Simulation summary

Experimentally, Sb2Se3 (Pnma) has a volume of 27.09 Å³/atom (diffraction). At the r2SCAN+rVV10 level, Sb2Se3 [C2/m, No. 12] shows an atomic volume of 27.8 Å³/atom. At the r2SCAN+U level, a random solid solution of CaV0.5Mn0.5O3 [Pnma, No. 62] shows an atomic volume of 10.8 Å³/atom. At the r2SCAN+rVV10 level, CaRhSn [P4/nmm, No. 129] shows an atomic volume of 22.9 Å³/atom. In the lab, VN (Fm-3m) shows a volume of 8.82 Å³/atom (293 K, diffraction). At the r2SCAN level, rock-salt VN shows an atomic volume of 8.9 Å³/atom. At the r2SCAN level, PdS2O7 [P2_1/c, No. 14] shows an atomic volume of 13.2 Å³/atom. Measurements on GaS (P63/mmc) find a volume of 21.57 Å³/atom (diffraction). At the r2SCAN+rVV10 level, GaS [R-3m, No. 166] shows an atomic volume of 21.6 Å³/atom. Experimentally, In2Si2O7 (C2/m) has a volume of 11.89 Å³/atom (300 K, diffraction). According to r2SCAN, thortveitite-type In2Si2O7 has an atomic volume of 12.0 Å³/atom. At the r2SCAN level, lacunar spinel AlV4S8 [F-43m, No. 216] shows an atomic volume of 17.6 Å³/atom. At the r2SCAN+rVV10 level, a random solid solution of Sn0.63Hf0.37Se2 [P-3m1, No. 164] shows an atomic volume of 26.2 Å³/atom. According to r2SCAN, a random solid solution of TiPt2.25Ir0.75 [Pm-3m, No. 221] has an atomic volume of 14.8 Å³/atom. According to r2SCAN, SrIrPtSn2 [P4/nmm, No. 129] has an atomic volume of 22.9 Å³/atom. According to r2SCAN+rVV10, a random solid solution of Nb3TeSe3 [P6_3/m, No. 176] has an atomic volume of 22.8 Å³/atom.